Se5 Sn4 Te3 Zn4 [Cmm2], Cmm2 order with 42% unlike pairs by r²SCAN+rVV10 => cell volume per atom 28.3 Å³/atom
Al3 Fe1 Ru4 [P4/mmm], -1.5% uniaxial strain along [001] by DFT (r2SCAN) => cell volume per atom 13.1 Å³/atom
hcp elemental cadmium, at 3 GPa by DFT (r2SCAN) (remark: doubtful: the k-mesh, or the interpolation on it, may be too coarse) => cell volume per atom 20.5 Å³/atom [measured: Cd (P63/mmc) at ambient pressure: volume = 21.59 Å³/atom (diffraction)]
C3H3BrN2Se3 [P21/m] by r²SCAN+D3(BJ) => cell volume per atom 17.5 Å³/atom
perovskite YGaO3 [Pnma] by MACE-MPA-0+D3(BJ) (machine-learned potential) => cell volume per atom 11.2 Å³/atom
Al4 Ga1 Si1 Y2 [Amm2] by DFT (r2SCAN) => cell volume per atom 19.0 Å³/atom
Cu1 O2 Tl1 [P63/mmc], +1.5% biaxial strain in the (0001) plane by DFT (r2SCAN) => cell volume per atom 15.6 Å³/atom
Ba1 Cu4 Se3 [Cmcm], +3% biaxial strain in the (100) plane by DFT (r2SCAN) => cell volume per atom 20.8 Å³/atom
Sc2InS [R-3m], +1.5% uniaxial strain along [1-100] by DFT-PBEsol => cell volume per atom 20.3 Å³/atom
Al3 Bi3 In3 P2 Sb1 [Pmm2] by OFR2 => cell volume per atom 29.6 Å³/atom
B2 Co5 [C2/c] by DFT (r2SCAN) (remark: doubtful) => cell volume per atom 9.1 Å³/atom
La2Zr2O7 [C2/m], -1.5% biaxial strain in the (001) plane by SevenNet-l3i5 (machine-learned potential) => cell volume per atom 18.5 Å³/atom [measured: unstrained La2Zr2O7 (Fd-3m): volume = 14.26 Å³/atom (diffraction)]
FeS (iron monosulfide) [P-6m2], at 12 GPa by DFT (r2SCAN) (remark: not the ground state; doubtful) => cell volume per atom 13.3 Å³/atom [measured: FeS (P-62c) at ambient pressure: volume = 15.11 Å³/atom (diffraction)]
AlSnO3 [P-31m] by r²SCAN+D3(BJ) => cell volume per atom 13.7 Å³/atom
Al7 P1 Sb6 [I-4m2], +1.5% uniaxial strain along [100] by PET-MAD-S 1.6+D3(BJ) (machine-learned potential) => cell volume per atom 27.9 Å³/atom
LiSbO3 (lithium metaantimonate) [R-3c] by PET-OMat-S (machine-learned potential) => cell volume per atom 10.8 Å³/atom [measured: LiSbO3 (Pnna): volume = 10.78 Å³/atom (diffraction)]
Ga1 Ni5 P1 [P4/mmm], +1% biaxial strain in the (100) plane by DFT (LDA) => cell volume per atom 10.9 Å³/atom
alpha-tetrathiafulvalene (C6H4S4) by rVV10 => cell volume per atom 13.6 Å³/atom [measured: volume = 14.38 Å³/atom (290 K, diffraction)]
C6 Cd1 N6 Ni1 [Fm-3m] by SG4 => cell volume per atom 21.7 Å³/atom
Pu1 Tl3 [Pm-3m], +3% biaxial strain in the (111) plane by DFT-PBEsol => cell volume per atom 26.8 Å³/atom
SrCoCu4 [P-6m2] by GAM => cell volume per atom 16.9 Å³/atom
Rh1 V7 [I4/mmm] by rMS-RPBEl => cell volume per atom 13.3 Å³/atom
Ga1 Ir2 Mn1 [P4/mmm], spins parallel by OFR2 => cell volume per atom 13.6 Å³/atom
Se4 Te2 V1 W2 [P3m1] by rev-vdW-DF2 => cell volume per atom 22.6 Å³/atom
C3H9ISn [P21/m] by DFT (LDA) => cell volume per atom 11.8 Å³/atom
Li2 Mg1 Se4 Sn1 [I-4] by hybrid DFT (HSE06) => cell volume per atom 25.8 Å³/atom
NbTi4N5 [I4/mmm] by DFT-PBEsol => cell volume per atom 9.6 Å³/atom
C2 Cd1 N2 S2 [C2/c] by PET-OMAD-S (machine-learned potential) => cell volume per atom 18.8 Å³/atom
V2GaC MAX phase, +2% biaxial strain in the (0001) plane by hybrid DFT (HSE06) => cell volume per atom 11.9 Å³/atom
C2 Cd1 V5 [Immm] by DFT-PBEsol => cell volume per atom 11.7 Å³/atom
AgCuSe6 [C2/m], -1% biaxial strain in the (100) plane by r²SCAN+rVV10 => cell volume per atom 24.2 Å³/atom
CuAl6Sb2 [P-62m] by PET-OMat-S (machine-learned potential) => cell volume per atom 19.7 Å³/atom